Fe2CoNi (space group P4/mmm), at 7.5 GPa / DFT (PBEsol) / magnetic moment 1.92 μB/atom
GdRu2Ge2 (space group I4/mmm), on the lattice of GdFe2Ge2 / DFT (PBEsol) (remark: doubtful) / magnetic moment 1.42 μB/atom [experimental value: unstrained GdRu2Ge2 (I4/mmm): saturation moment per atom = 1.4 μB (in a saturating field, 2 K, vibrating-sample magnetometry)]
lithium zinc vanadium oxide (Li2ZnV2O7) (space group P-421m) / PBE+U / magnetic moment 0.00 μB/atom
CoPdCu (space group P-3m1), -1.5% biaxial strain in the (0001) plane / DFT (PBE) / magnetic moment 0.61 μB/atom
vanadium silicide (VSi3) (space group Pm-3n), keeping the VGe3 lattice / DFT (PBEsol) / magnetic moment 0.34 μB/atom
lithium magnesium manganese oxide (LiMg6MnO8) (space group P4/mmm) / DFT (PBE) / magnetic moment 0.25 μB/atom
InMn2AlSn2 (space group P4mm), spins alternating (001) planes / DFT-LDA / magnetic moment 0.00 μB/atom
Mn-Fe-Ni compound MnFe2Ni3 (space group P2/m), ε_biax = -0.75% in the (001) plane / DFT (PBEsol) / magnetic moment 1.43 μB/atom
Ni (space group Fm-3m) / DFT (PBE) / magnetic moment 0.62 μB/atom [experimental value: saturation moment per atom = 0.6 μB (bulk value)]
Pd-Ni compound PdNi (space group P-3m1) / DFT (PBEsol) / magnetic moment 0.51 μB/atom
cobalt indium aluminum oxide (Co4InAlO7) (space group P63/mmc) / PBE+U / magnetic moment 0.00 μB/atom
zinc manganese sulfide (ZnMnS2) (space group Cm) / AM05 / magnetic moment 0.00 μB/atom
manganese sulfide (MnS2) (space group Pa-3) / DFT (r2SCAN) / magnetic moment 0.33 μB/atom
iron carbide (Fe2C) (space group Pnnm), ε_biax = +3% in the (100) plane / DFT-LDA / magnetic moment 1.13 μB/atom [experimental value: unstrained Fe2C (χ, C2/c): saturation moment per atom = 1.17 μB]
Mn-Pt-Ga compound MnPtGa (space group F-43m), keeping the MnPtSb lattice / DFT (PBEsol) / magnetic moment 1.35 μB/atom [experimental value: unstrained MnPtGa (C1_b half-Heusler, F-43m): saturation moment per atom = 1.06 μB]
Nb-V-Zn compound NbVZn4 (space group P63/mmc) / DFT (PBE) / magnetic moment 0.00 μB/atom